Calculated properties

PBEsol+DMFT gives tetragonal CdFe4GaNi2 (P-4m2) a largest paramagnetic-state d-shell local moment at long times of 2.506 μ_B and a largest instantaneous d-electron local moment of 2.719 μ_B.

GGA-PBEsol gives tetragonal Al4Co5Ta (P4/mmm) an E_f of -0.55 eV/atom.

PET-OMat-S (machine-learned potential) predicts that orthorhombic Mo4NiTa (Cmmm) has a G_VRH of 71.48 GPa, a Young's modulus (Voigt–Reuss–Hill average) of 192.8 GPa, a ν_VRH of 0.349, a polycrystalline longitudinal sound velocity of 5.258 km/s, a shear sound speed (polycrystalline) of 2.534 km/s and a θD from elastic constants of 340.1 K.

PET-OMAD-S+D3(BJ) (machine-learned potential) gives YInSe3 (R3m) an E_f of -1.14 eV/atom.

HSE06 hybrid DFT predicts that cubic Ce3FeIn (Pm-3m) has a DOS near EF (about ±0.2 eV) of 1.185 states/eV per atom.

r2SCAN meta-GGA predicts that monoclinic Co3Ir3W2 (Pm) has a calculated density of 17.55 g/cm^3, an average nearest-neighbor distance ⟨dNN⟩ of 2.590 Å, a lattice parameter along the a axis of 5.342 Å, a length of lattice vector b of 4.278 Å, a length of lattice vector c of 5.348 Å and a ∠(a, c) of the conventional cell of 119.8 deg.

MACE-MPA-0 (machine-learned potential) gives Ti3N (P6322) a lowest optical-branch frequency at the BZ center (negative for an imaginary mode) of 121.4 cm-1.

HSE06 hybrid DFT predicts that orthorhombic GeNa2O4Pb (I222) (cell parameters taken from PbAg2GeO4) has a calculated band gap of 3.79 eV.

DFT-LDA gives cubic Ba2CoO6Os (Fm-3m) a net spin moment of 0.39 Bohr magnetons per atom.

r2SCAN meta-GGA gives cubic CeNi (Pm-3m) an E_f of -0.15 eV/atom. When CeNi (Cmcm) is measured, the formation enthalpy is -60.6 kJ/mol (powder, high-temperature direct synthesis calorimetry).

rVV10 gives orthorhombic CH4N2S (P21212) an effective mass of electrons of 1.21 m_e.

HSE06 hybrid DFT predicts that rhombohedral Pd4Pt3 (R3) has an E_f of -0.02 eV/atom.

HSE06 hybrid DFT gives monoclinic ordered Sc0.25Ga0.25Al0.5N (Pm) (Pm ordering, 62% unlike pairs) an E − E(Pm order, 46% unlike pairs) of -17.27 meV per atom.

HSE06 hybrid DFT gives orthorhombic ordered Hf0.5Zr1.5MoSi2 (Immm) a calculated band gap of 0.00 eV.

GGA-PBEsol gives rhombohedral CuHfO3 (R-3) a mean atomic volume of 11.2 Å3/atom.

HSE06 hybrid DFT predicts that beta-cristobalite SiO2 (I-42d) has a bulk modulus B of 26 GPa. In experiments on SiO2 (phase not stated), the bulk modulus is 38 GPa (silica).

HSE06+D3(BJ) predicts that PbH4 (C2/c) has a calculated minimum direct energy gap of 4.864 eV.

HSE12s gives orthorhombic La3MgN (Pmmm) (under biaxial strain of -2% in the (010) plane) a DOS near EF (about ±0.2 eV) of 0.883 states/eV per atom, an E(ε) − E(0) of 5.314 meV per atom and an average in-plane normal stress (+ tensile, − compressive) of -1.460 GPa.

CHGNet 0.3.0 (machine-learned potential) predicts that rhombohedral KLuS2 (R-3m) has a G_VRH of 16.82 GPa, a Young's modulus (Voigt–Reuss–Hill average) of 44.21 GPa, a C11 of 65.98 GPa, a C12 of 26.23 GPa, a C13 of 28.70 GPa and a C33 of 57.98 GPa.

GGA-PBEsol predicts that tetragonal Ag4AuNi (P4/mmm) has a mean atomic volume of 18.4 Å3/atom.

DFT-LDA gives B1 PuSb (under biaxial strain of +0.75% in the (001) plane) a mean atomic volume of 28.6 Å3/atom. When unstrained PuSb (Fm-3m) is measured, the volume is 30.15 Å³/atom (diffraction).

HSE06 hybrid DFT predicts that Ti6Ga2O (Fm-3m) has an effective mass of electrons of 0.33 m_e.

GAM predicts that trigonal CdMn8Ta3 (P3m1) (remark: doubtful: it includes the strain energy of another functional's geometry) has an E_f of 0.26 eV/atom.

r2SCAN+rVV10 gives trigonal Pt2S10Sn2Ti (P3m1) (remark: doubtful: the gap is so narrow that the bands may be inverted) a directional harmonic mean hole mass ⟨1/mh*⟩⁻¹ of 1.527 m_e.

r2SCAN meta-GGA gives trigonal AsHgSb (P3m1) (remark: doubtful: it relaxed to a cell whose proportions differ from the given one's by over 8%) a mean atomic volume of 27.2 Å3/atom.

LAK gives tetragonal O4TiV (I-4m2) (under biaxial strain of +0.75% in the (001) plane) a net spin moment of 0.17 Bohr magnetons per atom.

PBEsol+DMFT predicts that hexagonal AlMnNb (P63/mmc) has a largest paramagnetic-state d-shell local moment at long times of 2.075 μ_B and a largest instantaneous d-electron local moment of 2.711 μ_B.

vdW-DF2 gives Pt3Cu4 (R3m) a DOS near EF (about ±0.2 eV) of 0.477 states/eV per atom.

TM gives tetragonal O6Pb2RuTa (P4/mmm) (P = 15 GPa) a DOS near EF (about ±0.2 eV) of 0.246 states/eV per atom, a DOS spin polarization near EF of -60.23 % and a highest spin moment of any atom of 0.737 μ_B.

GGA-PBEsol predicts that trigonal Ge6PbSi5 (P3m1) (P = 0.5 GPa) has a mean atomic volume of 22.5 Å3/atom.

HSE06+BSE gives rhombohedral COS (R3m) a ground-state direct-exciton binding energy of 4.187 eV and a lowest dipole-allowed exciton energy of 4.902 eV.

PBEsol0 predicts that C18H16N2O4 (P-1) has a calculated minimum direct energy gap of 4.316 eV.